Calculated properties

When Sn₂TeS₆ [#162] is calculated with LDA (remark: doubtful: it includes the strain energy of another functional's geometry), the E_f is -0.36 eV per atom.
We ran r2SCAN on alpha-MoNiO₄ [#12] (under biaxial strain of +2.4% in the (100) plane) and found that its average volume per atom is 12.4 A^3/atom.
When Pb₂SrTe₃ [#164] is calculated with HSE12, the calculated Eg^dir is 1.880 eV, the mh* (harmonic average over directions) is 0.260 m₀, the GH is 24.01 GPa, the VRH Young's modulus is 60.01 GPa, the elastic stiffness coefficient c11 is 69.81 GPa and the elastic stiffness coefficient c12 is 19.03 GPa.
We ran HSE12s on Ti5Rh3 [Im-3m] and found that its average volume per atom is 14.7 A^3/atom.
We ran revTPSS on CrAgLiO₄ [#82] and found that its average volume per atom is 14.8 A^3/atom.
When CrLiRbO₄ [#159] is calculated with vdW-DF-cx, the E_f is -2.25 eV per atom.
We ran BEEF-vdW on Nb₁₃LiO₃₃ [#12] (strained +0.75% in shear between [100] and [010]) (remark: doubtful: the cells may differ in a second way, such as a distortion that only some of them made, so their differences needn't come from the stated change) and found that its electron effective mass is 0.88 m₀.
When MgZrPd [P-62m] is calculated with PBEsol, the elastic stiffness coefficient c33 is 113.2 GPa, the elastic stiffness coefficient c44 is 48.51 GPa, the ν (Hill average) is 0.386, the isotropic aggregate VP is 4.687 km s⁻¹, the shear sound speed (polycrystalline) is 2.021 km s⁻¹ and the Debye temperature from elastic wave velocities is 256.9 K.
When AgAlSiTe4 [I-4] (+0.8% uniaxial strain along [001]) is calculated with LAK, the electron effective mass is 0.55 m₀.
We ran HSE06 on CuLi₃Cl₆ [#146] and found that its calculated E_gap is 1.48 eV.
We ran evGW0@r2SCAN on Ge₃Cl₈ [#219] and found that its calculated E_gap is 6.63 eV.
We ran HSEsol on InCdLiSe₃ [#8] (under biaxial strain of +3% in the (010) plane) and found that its electron effective mass is 0.17 m₀.
When full-Heusler GaFeCo₂ is calculated with r2SCAN, the calculated E_gap is 0.00 eV. When it is measured, the band gap is 0 eV (metallic, no gap).
When Al₄Ga₂P₅As [#8] (under biaxial strain of +1% in the (001) plane) is calculated with HSE06@PBE, the calculated Eg^dir is 2.383 eV.
When WNiSb₂ [#194] is calculated with PET-OMat-S (machine-learned potential), the lowest optical phonon frequency at Γ (imaginary shown as negative) is 66.43 cm-1.
When HfGeO4 [Cmmm] is calculated with rev-vdW-DF2 (remark: without LO-TO splitting), the maximum zone-center phonon frequency (no LO-TO splitting) is 795 cm-1.
We ran r2SCAN+SOC on In2SnGeGa2Se6 [Amm2] and found that its density of states N(E) averaged over approximately EF ± 0.4 eV is 0.345 states/eV per atom.
We ran rVV10 on C₈H₆Se₂ [#14] (under 1.5 GPa) and found that its average volume per atom is 11.1 A^3/atom.
We ran PBEsol+DMFT on Ti4NiGaN2 [P-6m2] (-0.5% uniaxial strain along [1-100]) and found that its maximum PM-phase persistent d-shell moment is 0.121 Bohr magnetons, its largest equal-time local magnetic moment of any d shell is 1.549 Bohr magnetons and its ratio of the quasiparticle effective mass to the band mass is 1.221.
We ran r2SCAN on Ca₂GeAs₂ [#36] and found that its electron effective mass is 0.30 m₀.
We ran PBEsol on HgKBr₃ [#221] (using the TlHgBr₃ cell parameters) and found that its density of states N(E) averaged over approximately EF ± 0.2 eV is 0.168 states/eV per atom.
We ran PBEsol on AlGa₃PSb₃ [#25] and found that its E_f is -0.17 eV per atom.
When Sn₂GeTe₃ [#15] is calculated with HSE06, the calculated E_gap is 0.22 eV.
We ran HSE06 on MgZn5S6 [C222] (-3% uniaxial strain along [001]) and found that its electron effective mass is 0.21 m₀.